Simulation summary

## ordered PtS1.25Te0.5Se0.25, freestanding sheet, lattice parameters set to Sn4S5Te2Se values
PBEsol results
remark: doubtful
ionization potential (IP): 5.3 eV

## PbSnHf2O6 in P4/mmm, no. 123
PBEsol results
D_calc: 9.297 g/cc
average distance from each atom to its closest neighbor: 2.225 Å
a-axis length: 4.113 Å
unit-cell parameter c: 8.225 Å
mean distance between the hafnium site and the 6 closest atoms: 2.056 Å

## ordered Mg0.5Zn0.5O in R3m, no. 160
HSE06+D3(BJ)-ATM+SOC results
theoretical direct gap E_g,dir: 3.383 eV
measured: Mg0.5Zn0.5O (alloy, P63mc): band gap = 4.5 eV (film)

## InBiOF5 in C2/m, no. 12
PBEsol results
D_calc: 6.169 g/cc
average distance from each atom to its closest neighbor: 2.137 Å
a-axis length: 9.261 Å
cell length b: 6.807 Å
unit-cell parameter c: 8.152 Å
lattice angle β of the conventional cell: 114.4 deg